tricadmium silicate (Cd3SiO5) in P4/nmm was studied in HSE06@PBE, where its calculated minimum direct band gap equals 2.470 eV. Au2AgSb in Amm2 was studied in r²SCAN+rVV10, where its calculated band-gap energy equals 0.00 eV. Within GGA-PBEsol, ScBN2 in P3m1 (remark: without LO-TO splitting) is found to have an ω_max(Γ) of 1064 cm^-1. Within LDA, Cd3BiSbAs2 in P-6m2 is found to have a D(E) averaged from about 0.2 eV below to about 0.2 eV above E_F of 0.237 states/eV per atom. Within GGA-PBEsol, Sn6O in P-31m (at 4 GPa) is found to have a D(E) averaged from about 0.2 eV below to about 0.2 eV above E_F of 0.543 states/eV per atom. FeCo2Mn in Pmmm was studied in GGA-PBE, where its net spin moment equals 0.70 μB per atom. SrHgCl3 in R3c was studied in r²SCAN, where its D(E) averaged from about 0.2 eV below to about 0.2 eV above E_F equals 0.397 states/eV per atom. Within PBE+D3(BJ), Mg2Sb2Te5 in P-3m1 is found to have a formation energy from the elements of -0.44 eV per atom. Within LDA, Mg2AuCu3 in R-3m is found to have a calculated band-gap energy of 0.00 eV. Within MACE-MPA-0 (machine-learned potential), ZrW4Ti3Si8 in Pm (remark: doubtful: it relaxed to a cell whose proportions differ from the given one's by over 8%) is found to have a bulk modulus of 171 GPa. magnesium germanium nitride (MgGeN2) in R-3m (in the unit cell of MgSnN2) was studied in GGA-PBEsol, where its G_VRH equals 60.59 GPa, its Hill Young's modulus E_H equals 146.3 GPa, its c11 equals 203.5 GPa, its c12 equals 59.59 GPa and its c13 equals -9.75 GPa. Within GGA-PBEsol, TiMn3O6 in R3 is found to have a V/N of 10.0 Å3/atom. Cr4Mn3AgO12 in Im-3 was studied in PBE+U, where its largest atomic spin magnetic moment equals 3.950 μ_B. Within LAK, VNCl in Cmmm (at 6 GPa) is found to have a net spin moment of 0.24 μB per atom. W2MoO9 in Cmmm (uniaxial [010] strain of -2%) was studied in GGA-PBE, where its calculated band-gap energy equals 0.15 eV. Within GGA-PBEsol, Rb2MnTe2 in Ibam is found to have a calculated band-gap energy of 0.98 eV. Ga3In2N5 in R-3m was studied in GGA-PBE, where its bulk modulus equals 184 GPa. Within GGA-PBEsol, Mg4TeO7 in F-43m (under biaxial strain of -3.6% in the (001) plane) is found to have a theoretical density of 3.608 g/cm3, a mean NN distance of 1.904 Å, a distance from tellurium to the closest atom in its first coordination shell of 1.956 Å, a first-shell Te bond distance (max.) of 1.973 Å and a strain along the (001) plane normal of 4.894 %. Within GGA-PBEsol, Fe3Co3PtNi5 in Pm (uniaxial [001] strain of -1.2%) is found to have a first-shell Co bond distance (max.) of 2.614 Å and an average transverse strain of 0.424 %. Within GGA-PBEsol, an isolated sheet of bismuth telluroiodide (BiTeI) (remark: without LO-TO splitting) is found to have an ω_max(Γ) of 155 cm^-1. Zr3Ag in Pm-3m was studied in GGA-PBE, where its V/N equals 21.4 Å3/atom. In the lab, Zr3Ag (P4/mmm) shows a volume of 20.78 Å³/atom (diffraction). Within MS2, calcium selenide (CaSe) in Fm-3m is found to have a V/N of 26.2 Å3/atom. Within GGA-PBEsol, RuCoIr2Si8 in P4mm is found to have a D(E) averaged from about 0.4 eV below to about 0.4 eV above E_F of 0.406 states/eV per atom. Within GGA-PBE, CaFeZn in Pmc2_1 is found to have a formation energy from the elements of 0.09 eV per atom. Cs2Mn3TiF12 in R-3m was studied in r²SCAN, where its largest atomic spin magnetic moment equals 4.600 μ_B. Within GGA-PBEsol, CdHgSSe in P3m1 is found to have a formation energy from the elements of -0.37 eV per atom. Within PET-MAD-S 1.6 (machine-learned potential), Sn2GeC in P3m1 is found to have a formation energy from the elements of 0.62 eV per atom. Within PET-MAD-S 1.6 (machine-learned potential), rock-salt calcium telluride in Fm-3m (uniaxial [001] strain of +1%) (remark: without LO-TO splitting) is found to have an ω_max(Γ) of 160 cm^-1. Within GGA-PBE, PtNiSi2 in P2_1 ((001) in-plane biaxial strain of +3%, no out-of-plane cell relaxation) (remark: doubtful) is found to have a ΔE vs. the undeformed cell of 27.98 meV/atom. Within LDA, ZrW2MoS8 in P-6m2 (remark: doubtful) is found to have a D(E) averaged from about 0.4 eV below to about 0.4 eV above E_F of 0.121 states/eV per atom. AuAg3 in Pm-3m (in the unit cell of AuZn3) was studied in GGA-PBEsol, where its D(E) averaged from about 0.2 eV below to about 0.2 eV above E_F equals 0.274 states/eV per atom, its G_VRH equals 65.08 GPa, its Hill Young's modulus E_H equals 180.6 GPa, its c11 equals 310.2 GPa, its c12 equals 244.7 GPa and its c44 equals 102.8 GPa. Within LAK, LuGa2AlO6 in R3 (remark: doubtful: it includes the strain energy of another functional's geometry) is found to have a formation energy from the elements of -2.87 eV per atom.